Simulation summary

At the r2SCAN meta-GGA level, Nb4Pt (Fmmm) shows a ρ of 10.82 g/cm3, a ⟨d_NN⟩ of 2.773 angstrom, a unit cell dimension a of 3.494 angstrom, a b-axis lattice constant of 4.360 angstrom, a c lattice constant of 22.83 angstrom and a mean distance between the platinum site and the 12 closest atoms of 2.868 angstrom.
According to PBEsol+D3(BJ), SrBaNI (P-6m2) has a computed minimum direct band gap of 1.561 eV.
According to BEEF-vdW, beta-YDS has a cell volume per atom of 13.4 Å^3/atom. When it is measured, the volume is 12.92 Å³/atom (280 K, diffraction).
According to DFT (PBEsol), Cu3SbSe4 (I-42m) has a cell volume per atom of 22.1 Å^3/atom. In the lab, it shows a volume of 22.59 Å³/atom (diffraction).